First-principles data

We ran PET-OMat-S (machine-learned potential) on the gallium aluminum nitride GaAl₂N₃ (P6₃mc) (pressurized to 4 GPa) and found that its mean atomic volume is 11 Å³/atom.

As measured, CaTe (Fm-3m) at ambient pressure has a volume of 31.93 Å³/atom (diffraction). We ran r2SCAN on B1 CaTe (pressurized to 1.5 GPa) and found that its mean atomic volume is 31 Å³/atom.

We ran LDA on InAl₂P₂As (Cm) and found that its mean atomic volume is 22 Å³/atom.

As measured, unstrained Y6WO12 (R-3) has a volume of 13.45 Å³/atom (diffraction). When the yttrium tungsten oxide Y₆WO₁₂ (R3̄) (uniaxial [0001] strain of +2.4%) is calculated with HSE06, the mean atomic volume is 14 Å³/atom.

When Sn2GeSi2 (R-3m) is calculated with PBEsol, the mean atomic volume is 26 Å³/atom.

We ran r2SCAN+SOC on Rb2Cu2HfS4 (C222) and found that its mean atomic volume is 24 Å³/atom.

Experimentally, unstrained CdIn2O4 (Fd-3m) has a volume of 13.75 Å³/atom (diffraction). When cubic spinel CdIn₂O₄ (uniaxial [001] strain of +1%) is calculated with r2SCAN, the mean atomic volume is 14 Å³/atom.

When the Pt-Cu compound PtCu₂ (Fm3̄m) is calculated with r2SCAN, the mean atomic volume is 16 Å³/atom.

We ran PBEsol on the barium magnesium telluride BaMgTe₂ (Cmcm) and found that its mean atomic volume is 36 Å³/atom.

We ran HISS+SOC on WPt2Cu (Pmmm) and found that its mean atomic volume is 14 Å³/atom.

In experiments on SrP (P-62m), the volume is 28.14 Å³/atom (diffraction). We ran vdW-DF2 on the strontium phosphide SrP (C2/m) and found that its mean atomic volume is 28 Å³/atom.

Experimentally, unstrained LuTaO4 (P2/c) has a volume of 11.92 Å³/atom (diffraction). When M-type LuTaO₄ ((001)-plane biaxial strain: -1.6%) is calculated with PET-MAD-S 1.6 (machine-learned potential), the mean atomic volume is 12 Å³/atom.